Computed values

Q: What does PBEsol+U give for MgSb<sub>2</sub>TiS<sub>6</sub> (space group R3)?
A: The cell volume per atom is 21.6 Å³ per atom.

Experiment gives unstrained CV2 (Pbcn) a volume of 10.99 Å³/atom (diffraction).
Task: estimate the DFT-r2SCAN result for CV2 (space group P-3m1) (+0.75% biaxial strain in the (0001) plane).
Answer: cell volume per atom 10.9 Å³ per atom

Task: estimate the DFT-PBEsol result for ordered BaHf<sub>0.5</sub>Ti<sub>0.5</sub>O<sub>3</sub> (space group P4/mmm) (remark: doubtful: the cells may differ in a second way, such as a distortion that only some of them made, so their differences needn't come from the stated change).
Answer: cell volume per atom 13.4 Å³ per atom

Task: estimate the DFT (LDA) result for spinel CdY<sub>2</sub>S<sub>4</sub> (space group Fd-3m).
Answer: cell volume per atom 23.9 Å³ per atom

Q: What does AM05 give for LuLaN<sub>2</sub> (space group P4/mmm)?
A: The cell volume per atom is 15.9 Å³ per atom.

Task: estimate the rev-vdW-DF2 result for Si6C5Ge (space group P3m1).
Answer: cell volume per atom 12.4 Å³ per atom

Task: estimate the PBE+D3(BJ) result for NbScS<sub>4</sub> (space group P2/m) (biaxially strained by +0.75% in the (100) plane).
Answer: cell volume per atom 20.0 Å³ per atom

Task: estimate the DFT-r2SCAN result for YInN2 (space group P4/nmm) (+1.5% biaxial strain in the (001) plane).
Answer: cell volume per atom 14.0 Å³ per atom